First-principles data

With DFT (PBEsol), we obtain for HfSnSe4 [I-4] an elastic constant C33 of 28.74 GPa, an elastic constant C44 of 11.51 GPa, a Poisson's ratio (Hill average) of 0.270, a longitudinal speed of sound in a polycrystal of 2.066 km/s, a transverse speed of sound in a polycrystal of 1.159 km/s and an elastic Debye temperature of 123.3 K. Measurements on unstrained RbS2Y (R-3m) find a = 4.044 Å (X-ray diffraction). Calculations on RbS2Y [R-3m] (+0.8% (0001) biaxial strain) with DFT (PBEsol) yield a lattice constant a of 4.050 Å, a lattice constant c of 22.55 Å, a density of 3.708 g/cm³, a mean distance to the nearest neighbour of 2.885 Å, a shortest distance from S to its first shell of neighbours of 2.752 Å and a longest distance from S to its first shell of neighbours of 2.752 Å. With DFT (PBEsol), we obtain for Al2As2InP [I-4m2] (-0.75% (001) biaxial strain) a volume of 23.5 Å³/atom. When IrO2 (P42/mnm) is measured, the volume is 10.68 Å³/atom (diffraction). Calculations on rutile IrO2 with DFT (PBEsol) yield a volume of 10.6 Å³/atom. Calculations on cubic F2Sr (+1.5% (110) biaxial strain) with GW (G0W0 from PBEsol) yield a computed smallest direct gap of 10.25 eV. With DFT (PBEsol), we obtain for Al2Ta3Ti3 [R32] (remark: doubtful) a resistivity from phonons at 300 K (in the basal plane) of 137.8 μΩ cm, a resistivity from phonons at 300 K (along c) of 125.7 μΩ cm, an electron-phonon coupling constant λ of 1.488 and an electrons' mean free path at 300 K of 0.796 nm. Calculations on InAl2BN4 [P-42m] with DFT (PBEsol) yield an elastic constant C13 of 155.0 GPa, an elastic constant C33 of 307.6 GPa, an elastic constant C44 of 155.8 GPa, a Poisson's ratio (Hill average) of 0.264, a Vickers hardness (empirical estimate) of 17.74 GPa and a longitudinal speed of sound in a polycrystal of 8.746 km/s. Calculations on Al2MgSe4 spinel with DFT (PBEsol) yield a computed smallest direct gap of 1.770 eV.